[optB88-vdW] Ba3HfTi2O9 [P4/mmm], +2% uniaxial strain along [001]: directionally averaged hole effective mass (harmonic mean) = 1.380 m₀
[r2SCAN+D3(BJ)] tin monocarbide [P6₃/mmc] (remark: doubtful: the gap is so narrow that the bands may be crossed or inverted): computed min. direct gap = 1.234 eV
[DFT-PBE] CdAl [R-3m]: formation energy = 0.12 eV per atom
[CHGNet 0.3.0 (machine-learned potential)] SrAl2Si2 [P-3m1], +2% uniaxial strain along [0001], other dimensions held (remark: without LO-TO splitting): highest-frequency Γ mode without LO–TO splitting = 203 cm-1
[DFT-PBE] γ-tungstic oxide, [100] axis strained uniaxially by +1%: a-axis length = 7.810 Å, cell parameter along the b axis = 7.548 Å, lattice parameter c = 7.817 Å, density = 6.683 g cm⁻³, mean NN distance = 1.822 Å, minimum first-shell distance around O = 1.793 Å; vs lab value: WO3 (monoclinic, P21/c): a = 7.297, b = 7.528, c = 7.68 Å (powder, P21/n setting, XRD Rietveld refinement, on the paper's own axes); unstrained WO3 (P21/c): density 7.27 g/cm³
[WC] NiAgCu2 [P-3m1]: mean atomic volume = 12.6 Å³ per atom
[DFT-PBE] Mg6S3Te2Se [P31m], +1% biaxial strain in the (0001) plane: computed min. direct gap = 1.985 eV
[DFT (r2SCAN)] Ag₃KSe₂ [C2/m], (010)-plane biaxial strain: +3%: computed energy gap = 0.21 eV; vs lab value: unstrained Ag3KSe2 (C2/m): optical gap 1.0 eV (roughly, an indirect gap, at an unstated temperature, by UV–vis spectroscopy)